Computed values

| Compound | Symmetry | observed | Theory | Average volume per atom [Å3/atom] |
|---|---|---|---|---|
| CaCdSi | #62 | - | r2SCAN+rVV10 | 22.2 |
| H2SiO | #81 | - | r2SCAN+D4 | 13.1 |
| Zr5Sn3N | #193 | - | GGA-PBE | 20.0 |
| LiWF6 | P-1 | - | r2SCAN+U | 12.8 |
| RbCl | Pm-3m | RbCl (Fm-3m): volume = 35.63 Å³/atom (diffraction) | r²SCAN | 30.4 |
| Bi2PtO2 | I4/mmm | - | r2SCAN+rVV10 | 17.1 |
| NaLa2OsO6 | P21/c | volume = 13.38 Å³/atom (294 K, diffraction) | GGA-PBE | 13.8 |
| NiPdGe2 | #11 | - | r²SCAN | 14.8 |
| Cs2LiNbS4 | #70 | Cs2LiNbS4 (P-1): volume = 30.37 Å³/atom (diffraction) | GGA-PBE | 34.1 |
| TlAgF2 | C2/c | - | r2SCAN+rVV10 | 16.3 |
| LaNiSi | #129 | - | r2SCAN+rVV10 | 19.8 |
| La2SCl2 | P-3m1 | - | GGA-PBE | 30.7 |